First-principles data

| compound | symmetry | system | experiment | functional | result |
|---|---|---|---|---|---|
| HfV3Cd2C2 | P3m1 | - | - | DFT (r2SCAN) | ρ 8.410 g/cm3; average nearest-neighbor distance 2.287 angstrom; cell length a 3.072 angstrom; unit-cell parameter c 14.01 angstrom; Cd-site bond length averaged over the 12 nearest neighbours 3.040 angstrom |
| CoS | P4_2/mmc | - | CoS (P63/mmc): density 5.95 g/cm³ | DFT (r2SCAN) | ρ 5.132 g/cm3; average nearest-neighbor distance 2.177 angstrom; cell length a 3.106 angstrom; unit-cell parameter c 6.105 angstrom; S-site bond length averaged over the 4 nearest neighbours 2.177 angstrom |
| Ta4W3Ru | C2/m | - | - | DFT (r2SCAN) | ρ 17.23 g/cm3; average nearest-neighbor distance 2.767 angstrom; cell length a 9.085 angstrom; unit cell dimension b 6.426 angstrom; unit-cell parameter c 10.16 angstrom; cell angle beta (conventional cell) 116.5 degrees |
| MgLuPd4In2 | R-3m | - | - | DFT-PBEsol | ρ 10.28 g/cm3; average nearest-neighbor distance 2.759 angstrom; cell length a 4.616 angstrom; unit-cell parameter c 22.44 angstrom; Lu-site bond length averaged over the 14 nearest neighbours 3.026 angstrom |
| TbPtP | F-43m | - | - | DFT-PBEsol | ρ 10.57 g/cm3; average nearest-neighbor distance 2.698 angstrom; cell length a 6.230 angstrom; P-site bond length averaged over the 4 nearest neighbours 2.698 angstrom |
| Ta2TiSiC4 | P3m1 | - | - | DFT (r2SCAN) | ρ 7.831 g/cm3; average nearest-neighbor distance 1.997 angstrom; cell length a 3.324 angstrom; unit-cell parameter c 10.77 angstrom; Ta-site bond length averaged over the 4 nearest neighbours 2.063 angstrom |
| Pd3Bi | I4/mmm | - | - | DFT (r2SCAN) | ρ 12.68 g/cm3; average nearest-neighbor distance 2.899 angstrom; cell length a 4.117 angstrom; unit-cell parameter c 8.168 angstrom; Pd-site bond length averaged over the 12 nearest neighbours 2.903 angstrom |
| C8H4N2O2 | P2_1/c | - | - | HSE06+D3 | ρ 1.540 g/cm3; average nearest-neighbor distance 1.217 angstrom; cell length a 3.812 angstrom; unit cell dimension b 16.20 angstrom; unit-cell parameter c 6.683 angstrom; cell angle beta (conventional cell) 123.2 degrees |
| CrCoGe | P6_3/mmc | - | a = 4.092, c = 5.145 Å (300 K, diffraction) | DFT-PBEsol | ρ 8.602 g/cm3; average nearest-neighbor distance 2.390 angstrom; cell length a 4.046 angstrom; unit-cell parameter c 4.999 angstrom; Cr-site bond length averaged over the 14 nearest neighbours 2.628 angstrom |
| RhAl5 | P-3m1 | - | - | DFT-PBEsol | ρ 4.252 g/cm3; average nearest-neighbor distance 2.686 angstrom; cell length a 2.863 angstrom; unit-cell parameter c 13.09 angstrom; Rh-site bond length averaged over the 12 nearest neighbours 2.697 angstrom |
| Mg4Pd2GaAl | P-62m | - | - | DFT (r2SCAN) | ρ 4.721 g/cm3; average nearest-neighbor distance 2.688 angstrom; cell length a 7.592 angstrom; unit-cell parameter c 8.599 angstrom |
| Y3Ga3Zn2N2 | R-3m | - | - | DFT (r2SCAN) | ρ 5.489 g/cm3; average nearest-neighbor distance 2.183 angstrom; cell length a 7.024 angstrom; unit-cell parameter c 26.96 angstrom; Ga-site bond length averaged over the 2 nearest neighbours 2.403 angstrom |
| Tl2TaSBr5 | I4mm | - | - | hybrid DFT (HSE06) | ρ 5.851 g/cm3; average nearest-neighbor distance 2.740 angstrom; cell length a 7.306 angstrom; unit-cell parameter c 10.86 angstrom; Tl-site bond length averaged over the 12 nearest neighbours 3.720 angstrom |
| C8H14O6Se2 | P-1 | - | - | HSE06+D3 | ρ 2.140 g/cm3; average nearest-neighbor distance 1.167 angstrom; cell length a 6.483 angstrom; unit cell dimension b 6.760 angstrom; unit-cell parameter c 7.213 angstrom; average distance from the Se site to its first coordination shell 1.686 angstrom |
| HfSTe | P2/m | - | - | r2SCAN+rVV10 | ρ 7.007 g/cm3; average nearest-neighbor distance 2.650 angstrom; cell length a 6.524 angstrom; unit cell dimension b 3.769 angstrom; unit-cell parameter c 6.561 angstrom; cell angle beta (conventional cell) 96.52 degrees |
| Pb5ZnSe6 | C2/m | - | - | hybrid DFT (HSE06) | ρ 7.860 g/cm3; average nearest-neighbor distance 2.851 angstrom; cell length a 7.449 angstrom; unit cell dimension b 12.71 angstrom; unit-cell parameter c 7.466 angstrom; cell angle beta (conventional cell) 109.7 degrees |
| HgBiP | R3m | - | - | DFT-PBEsol | ρ 9.383 g/cm3; average nearest-neighbor distance 2.814 angstrom; cell length a 3.914 angstrom; unit-cell parameter c 17.63 angstrom; Bi-site bond length averaged over the 3 nearest neighbours 2.735 angstrom |
| CuAl3As2S2 | P-4m2 | - | - | DFT (r2SCAN) | ρ 3.627 g/cm3; average nearest-neighbor distance 2.357 angstrom; cell length a 3.888 angstrom; unit-cell parameter c 10.86 angstrom; S-site bond length averaged over the 4 nearest neighbours 2.320 angstrom |
| GaB2As3 | Imm2 | - | - | hybrid DFT (HSE06) | ρ 5.384 g/cm3; average nearest-neighbor distance 2.132 angstrom; cell length a 3.550 angstrom; unit cell dimension b 10.72 angstrom; unit-cell parameter c 5.122 angstrom; average distance from the As site to its first coordination shell 2.106 angstrom |
| RbNaZn3O4 | Cm | - | - | DFT (r2SCAN) | ρ 4.946 g/cm3; average nearest-neighbor distance 2.069 angstrom; cell length a 11.86 angstrom; unit cell dimension b 3.423 angstrom; unit-cell parameter c 8.368 angstrom; cell angle beta (conventional cell) 133.2 degrees |
| Ne | Fm-3m | at 4 GPa | Ne (solid, Fm-3m) at ambient pressure: density 1.44 g/cm³ (solid state) | HSE06+D3 | ρ 2.476 g/cm3 |
| AlGa3P4 | P3m1 | - | - | DFT (r2SCAN) | ρ 3.681 g/cm3; average nearest-neighbor distance 2.360 angstrom; cell length a 3.846 angstrom; unit-cell parameter c 12.68 angstrom; Al-site bond length averaged over the 4 nearest neighbours 2.363 angstrom |
| IrNTe | P2_1/c | - | - | DFT (r2SCAN) | ρ 11.86 g/cm3; cell length a 5.805 angstrom; unit cell dimension b 5.680 angstrom; unit-cell parameter c 5.805 angstrom; cell angle beta (conventional cell) 102.3 degrees; N-site bond length averaged over the 4 nearest neighbours 2.178 angstrom |
| Cs2HfO3 | Cmcm | - | - | DFT (r2SCAN) | ρ 6.330 g/cm3; average nearest-neighbor distance 2.354 angstrom; cell length a 11.33 angstrom; unit cell dimension b 7.737 angstrom; unit-cell parameter c 5.892 angstrom; shortest Hf nearest-neighbor distance 1.909 angstrom |
| ordered HgSnAs0.5Sb1.5 | C2 | - | - | DFT (r2SCAN) | ρ 6.726 g/cm3; average nearest-neighbor distance 2.722 angstrom; cell length a 14.26 angstrom; unit cell dimension b 6.466 angstrom; unit-cell parameter c 6.454 angstrom; cell angle beta (conventional cell) 116.4 degrees |
| LaCoNb2O7Br | P4/mmm | - | - | DFT (r2SCAN) | ρ 5.348 g/cm3; average nearest-neighbor distance 2.054 angstrom; cell length a 3.888 angstrom; unit-cell parameter c 11.83 angstrom; Co-site bond length averaged over the 2 nearest neighbours 1.875 angstrom |
| MgReS4 | Cmmm | - | - | DFT (r2SCAN) | ρ 4.649 g/cm3; average nearest-neighbor distance 2.363 angstrom; cell length a 8.086 angstrom; unit cell dimension b 8.406 angstrom; unit-cell parameter c 3.560 angstrom; Mg-site bond length averaged over the 6 nearest neighbours 2.529 angstrom |
| La2Pt3In3 | Amm2 | - | - | DFT (r2SCAN) | ρ 10.73 g/cm3; average nearest-neighbor distance 2.897 angstrom; cell length a 4.616 angstrom; unit cell dimension b 6.264 angstrom; unit-cell parameter c 12.93 angstrom; average distance from the In site to its first coordination shell 3.006 angstrom |
| AuNi2InSn4 | P-3m1 | - | - | DFT (r2SCAN) | ρ 9.075 g/cm3; average nearest-neighbor distance 2.642 angstrom; cell length a 4.239 angstrom; unit-cell parameter c 10.63 angstrom; Ni-site bond length averaged over the 8 nearest neighbours 2.653 angstrom |
| NaBaTiBiO6 | F-43m | +1% biaxial strain in the (001) plane | - | hybrid DFT (HSE06) | ρ 6.412 g/cm3; average nearest-neighbor distance 2.152 angstrom; minimum first-shell distance around Ba 2.857 angstrom; largest Ba–ligand distance in the first coordination shell 2.880 angstrom; out-of-plane strain normal to (001) -0.587 % |
| C12H8N2Te4 | P-1 | - | - | r2SCAN+D3(BJ) | ρ 3.417 g/cm3; average nearest-neighbor distance 1.345 angstrom; cell length a 3.506 angstrom; unit cell dimension b 9.113 angstrom; unit-cell parameter c 10.75 angstrom; average distance from the Te site to its first coordination shell 1.886 angstrom |
| ordered Hg0.5Zn0.5Se0.75Te0.25 | C2 | - | - | DFT-PBEsol | ρ 6.951 g/cm3; average nearest-neighbor distance 2.523 angstrom; cell length a 13.25 angstrom; unit cell dimension b 6.005 angstrom; unit-cell parameter c 6.012 angstrom; cell angle beta (conventional cell) 116.5 degrees |